[hybrid DFT (HSE06)] Cs₂CaF₄ (001) in I4/mmm, tetragonal, film thickness 7.4 Å: computed electronic band gap = 6.81 eV
[hybrid DFT (HSE06)] TlTaF₆ in R-3m, rhombohedral, neutral vacant fluorine site, 24-atom host supercell: computed widest band gap in the vicinity of the Fermi level = 3.274 eV, computed HOMO-LUMO gap = 2.161 eV, total magnetic moment per cell = 1 μ_B, largest atomic spin magnetic moment = 0.607 μ_B
[DFT-LDA] IrNiSi in P4/nmm: average volume per atom = 12.0 Å³ per atom
[hybrid DFT (HSE06)] NbW₆Mo₅ (001) in Immm, orthorhombic, film thickness 6.7 Å: electron work function = 4.80 eV
[DFT (r2SCAN)] CsInBr2 in C2/c, (001) surface, 13.3 Å film: ionization potential (IP) = 4.60 eV
[PET-OMAD-S (machine-learned potential)] HfPd₈Al₂ in Immm, orthorhombic, neutral vacant palladium site (next to 2 Al, 2 Hf and 8 Pd), vs. pure elements, 33 atoms/cell: formation enthalpy = 1.49 eV
[DFT (r2SCAN)] PtNi₃B₂ in Fmm2, orthorhombic: average volume per atom = 9.5 Å³ per atom
[DFT (PBEsol)] Pd2Cu7 in P-31m, (0001) surface, 12.5 Å film: surface energy per unit area = 1.76 J/m2
[hybrid DFT (HSE06)] Ti₂NbRu₆Al₃ (10-10) in P-3m1, trigonal, film thickness 11.1 Å: computed electronic band gap = 0.00 eV
[r2SCAN+D3(BJ)] Cu2Sb2Se5 in C2/m: unit-cell parameter a = 17.45 Å, b-axis length = 3.938 Å, lattice parameter c = 6.473 Å, ρ_calc = 5.776 g/cc, average nearest-neighbour interatomic distance = 2.418 Å, conventional unit-cell parameter β = 98.45 °
[HSE12s] Sc₆Ru₅Fe in C2/m, monoclinic: D(E) averaged from about 0.4 eV below to about 0.4 eV above E_F = 0.462 states/eV per atom, DOS spin polarization near E_F = -10.38 %, largest atomic spin magnetic moment = 3.459 μ_B
[HSE12] Fe₂Pd₈Ag (100) in C2/m, monoclinic, film thickness 13.2 Å (remark: doubtful: the cells may be in different spin or electronic states, so their differences needn't come from the stated change): electron work function = 4.54 eV
[PET-OMat-S (machine-learned potential)] HfZr6Ti5Fe2Se4 in Cm: S-wave velocity of the polycrystalline material = 2.852 km/s, Debye temperature from elastic wave velocities = 361.9 K
[r2SCAN+rVV10] WTiMo₂Te₈ in P-6m2, hexagonal, tellurium-site antimony (site 1 of 4), 1 out of 24: D(E) averaged from about 0.4 eV below to about 0.4 eV above E_F = 0.317 states/eV per atom
[BEEF-vdW] Zr₃Se₄, thin (001)-oriented layer, approx. thickness 12 Å, Te instead of the outermost Se: electron work function = 4.77 eV
[DFT (r2SCAN)] FrKCl2 in R-3m, neutral Cl vacancy, 28-atom cell: total magnetic moment per cell = 1 μ_B, largest atomic spin magnetic moment = 0.031 μ_B
[DFT (PBEsol)] MgHf₃Ti₂Ni₆ in Immm, orthorhombic: D(E) averaged from about 0.4 eV below to about 0.4 eV above E_F = 0.892 states/eV per atom, E_mix (ref. MgTi₅Ni₆ and MgHf₅Ni₆, both Immm) = -1.493 meV per atom
[DFT (PBEsol)] Nb₄WC₂N₃ in P3m1, trigonal, carbon-site silicon (site 2 of 2), Si doping level: 12.5%: D(E) averaged from about 0.4 eV below to about 0.4 eV above E_F = 0.378 states/eV per atom
[r2SCAN+D3(BJ)] HfSn₃S₄Se₄ in P3m1, trigonal, neutral antisite hafnium on the tin sublattice (site 1 of 3), 36-atom host supercell: average displacement of first-nearest-neighbor atoms away from the defect site = -0.026 Å, maximum atomic displacement in the host lattice = 0.110 Å
[DFT (r2SCAN)] güggenite (MgCu₂O₃): unit-cell parameter a = 4.021 Å, b-axis length = 9.351 Å, lattice parameter c = 3.179 Å [experiment: a = 4, b = 9.35, c = 3.19 Å (diffraction, on the paper's own axes)]
[HSE12s] Rb₂CuVS₄ (010) in Fddd, orthorhombic, film thickness 9.9 Å: computed E_g (direct) = 1.807 eV
[DFT (PBEsol)] Fe3PtNi3 in I4mm, Pd substituting for Ni (next to 8 Fe and 4 Ni), 1 in 15: D(E) averaged from about 0.4 eV below to about 0.4 eV above E_F = 1.141 states/eV per atom, DOS spin polarization near E_F = -37.19 %, total magnetic moment per cell = 49.14 μ_B, largest atomic spin magnetic moment = 2.738 μ_B
[DFT (r2SCAN)] MgCd₂ZnSe₄ in P-42m, tetragonal, neutral vacant selenium site, 32-atom host supercell: average displacement of first-nearest-neighbor atoms away from the defect site = -0.213 Å, maximum atomic displacement in the host lattice = 0.724 Å
[DFT-LDA] Zr₄AgZn (101) in P4/mmm, tetragonal, film thickness 9.4 Å: D(E) averaged from about 0.2 eV below to about 0.2 eV above E_F = 1.129 states/eV per atom